Calculated properties

In the lab, Ag (P63/mmc) shows a volume of 18.04 Å³/atom (diffraction). Within EAM (force field), 4H-Ag is found to have a mean atomic volume of 17.2 Å3/atom.
A sheet of BrGeI was studied in LDA, where its ΔHf equals -0.74 eV per atom.
When K0.5Rb0.5Cl (alloy, rock salt, Fm-3m) is measured, the shear modulus is 8.34 GPa (300 K, Hill average from single-crystal constants, resonance), the Poisson's ratio is 0.288 (300 K, Hill average from single-crystal constants, resonance), the longitudinal speed of sound is 3.393 km/s (300 K, Hill average from single-crystal constants, resonance), the transverse speed of sound is 1.851 km/s (300 K, Hill average from single-crystal constants, resonance) and the Debye temperature is 191 K (300 K, from elastic constants, Hill average from single-crystal constants, resonance). Within RPBE, Cl2KRb (P4/mmm, no. 123) (periodic 2/2 multilayer) is found to have a G_Hill of 5.90 GPa, a Hill-averaged Young's modulus of 15.68 GPa, a Poisson's ratio from the Hill-averaged bulk and shear moduli of 0.329, a longitudinal wave speed cL in a polycrystal of 3.059 km/s, a polycrystalline transverse sound velocity of 1.546 km/s and a θD from the mean sound velocity of 161.1 K.
Within HSE06@PBE, a sheet of GaInSeTe (bilayer, 0° twist, Se at the hollow site) is found to have a calculated lowest direct bandgap of 1.700 eV.
Within PET-OMAD-S (machine-learned potential), HfN4TiZr2 (P-6m2, no. 187) (periodic 1/1 multilayer) is found to have a G_Hill of 143.8 GPa, a Hill-averaged Young's modulus of 360.4 GPa, an elastic stiffness constant C11 of 447.1 GPa, an elastic stiffness constant C12 of 153.5 GPa, an elastic stiffness constant C13 of 124.7 GPa and an elastic stiffness constant C33 of 490.4 GPa.
Within GGA-PBE, Ge4PbSi2Sn (P3m1, no. 156) (periodic 2/2 multilayer) (remark: doubtful: it includes the strain energy of another functional's geometry) is found to have a ΔHf of 0.19 eV per atom.
KLaSb (Imm2, no. 44) was studied in LAK, where its DOS within ~0.4 eV of EF equals 0.476 states/eV per atom.
Within GGA-PBEsol, HfVAl2Sb2 (F222) is found to have a DOS within ~0.4 eV of EF of 0.491 states/eV per atom.
AgAl (Pmma, no. 51) (periodic 3/3 multilayer) was studied in GGA-PBEsol, where its DOS within ~0.4 eV of EF equals 0.263 states/eV per atom.
Within PBE0@PBE, a sheet of BiSbSe2Te (2L, parallel, top-layer Se over bottom-layer Te) is found to have a calculated lowest direct bandgap of 1.483 eV.
As3Ga2In4Sb3 (Pmn21, no. 31) (periodic 2/2 multilayer) was studied in r²SCAN, where its ΔHf equals -0.28 eV per atom.
PdPtTe4 (P2/m, no. 10) was studied in rVV10, where its DOS within ~0.4 eV of EF equals 0.437 states/eV per atom.
Within MACE-MPA-0 (machine-learned potential), Al2MnNi3Zn2 (P4/mmm, no. 123) (periodic 4/4 multilayer) is found to have a mean atomic volume of 12.4 Å3/atom.
A sheet of Sb2Se2Te was studied in LDA, where its E_vac − E_VBM equals 5.61 eV.
Within rev-vdW-DF2, a sheet of GeSb2Te4 (two layers, parallel, Te over Sb) (remark: doubtful) is found to have a vacuum work function of 4.36 eV.
Within GGA-PBEsol, CdHfZn (Imma, no. 74) (periodic 1/1 multilayer) is found to have a mean bond length at the Cd site for 6-fold coordination of 2.686 Å.
Within GGA-PBEsol, PtPdSi (I-4m2) is found to have a mean atomic volume of 15.2 Å3/atom.
When MnNiO6Y2 (P21/c) is measured, the saturation moment per atom is 0.497 μB (polycrystal, 5 K, magnetization up to 5 T). Within LDA, MnNiO6Y2 (P-3m1, no. 164) (periodic 2/2 multilayer) is found to have a net spin moment of 0.38 μB per atom.
NbTaW4 (Cmme, no. 67) (periodic 2/2 multilayer) was studied in vdW-DF-C09, where its ΔHf equals -0.06 eV per atom.
When Ta (Im-3m) is measured, the plasma energy is 6.2 eV. Within GGA-PBE, Ta (Im-3m, no. 229) is found to have a DOS within ~0.4 eV of EF of 1.271 states/eV per atom, a direction-averaged Drude plasma frequency of 9.053 eV and a (ρλ)_avg over directions of 4.142 10⁻¹⁶ Ω m².
CWZr (P3m1, no. 156) was studied in GGA-PBEsol, where its mean atomic volume equals 14.1 Å3/atom.
Within GFN1-xTB (tight binding), AlGaAs2 (P3m1) (3 + 3 superlattice) is found to have a G_Hill of 29.71 GPa and a Hill-averaged Young's modulus of 76.76 GPa.
B2 LiMg was studied in LDA, where its DOS within ~0.4 eV of EF equals 0.415 states/eV per atom.
A sheet of Bi2GeSeTe3 (two monolayers stacked with a 180° twist, selenium above bismuth) was studied in PET-MAD-S 1.6 (machine-learned potential) (remark: doubtful: it includes the strain energy of another functional's geometry), where its bilayer binding energy equals 0.131 J/m2.